Simulation summary

Calculations on Au2Ca2PSb in P3m1, No. 156 (at p = 4 GPa) with PBEsol (remark: without LO-TO splitting) yield a highest Γ-point phonon frequency of 241 cm-1.
Calculations on Cr4In in I4/m, No. 87 with MACE-MPA-0 (machine-learned potential) (remark: without LO-TO splitting) yield a highest Γ-point phonon frequency of 229 cm-1.
Calculations on Cd3Hg2S4Te in Imm2 with LDA (remark: without LO-TO splitting) yield a highest Γ-point phonon frequency of 278 cm-1.
Calculations on Br2CdClK in P21/m, No. 11 with r2SCAN (remark: without LO-TO splitting) yield a highest Γ-point phonon frequency of 254 cm-1.
Calculations on 3R-NbS2 (sheared by +0.75% between the [11-20] and [1-100] axes) with rVV10 (remark: without LO-TO splitting) yield a highest Γ-point phonon frequency of 370 cm-1. Measurements on unstrained NbS2 (3-layer polytype, R3m) find a highest zone-centre phonon of 450 cm⁻¹ (Raman spectroscopy).
Calculations on GeSr2Zn3 in Pmm2, No. 25 with PET-OMat-S (machine-learned potential) (remark: without LO-TO splitting) yield a highest Γ-point phonon frequency of 198 cm-1.
With HSE06, we obtain for Al2AuNb in P4/mmm, No. 123 ((100) plane strained biaxially by -2%) (remark: without LO-TO splitting) a highest Γ-point phonon frequency of 349 cm-1.
With PBEsol, we obtain for HgPd2Pt8Zn in I4/mmm, No. 139 (remark: without LO-TO splitting) a highest Γ-point phonon frequency of 214 cm-1.
With PET-OMat-S (machine-learned potential), we obtain for Ag2GaInO4 in Pmma, No. 51 (remark: without LO-TO splitting) a highest Γ-point phonon frequency of 623 cm-1.
Calculations on CCdN2 in R-3m, No. 166 with r2SCAN (remark: without LO-TO splitting) yield a highest Γ-point phonon frequency of 2042 cm-1.
With rVV10, we obtain for BrOSr in C2/m, No. 12 (at p = 6 GPa) (remark: without LO-TO splitting) a highest Γ-point phonon frequency of 754 cm-1.
Calculations on CaO8P2Sn in C2/m, No. 12 with HSE06 (remark: without LO-TO splitting) yield a highest Γ-point phonon frequency of 1239 cm-1.
Calculations on Ni2RuW in I4/mmm, No. 139 with PBEsol (remark: without LO-TO splitting) yield a highest Γ-point phonon frequency of 245 cm-1.
Calculations on NiAs-type BaO with PET-OMat-S (machine-learned potential) (remark: without LO-TO splitting) yield a highest Γ-point phonon frequency of 410 cm-1. As measured, BaO (Fm-3m) has a highest zone-centre phonon of 146 cm⁻¹ (infrared TO mode).
Calculations on FeGa2Si in P63/mmc, No. 194 (lattice fixed to that of FeAl2Si) with PBEsol (remark: without LO-TO splitting) yield a highest Γ-point phonon frequency of 379 cm-1.
With GAM, we obtain for In4N2PSb in P3m1, No. 156 ((0001) plane strained biaxially by -2%) (remark: without LO-TO splitting) a highest Γ-point phonon frequency of 467 cm-1.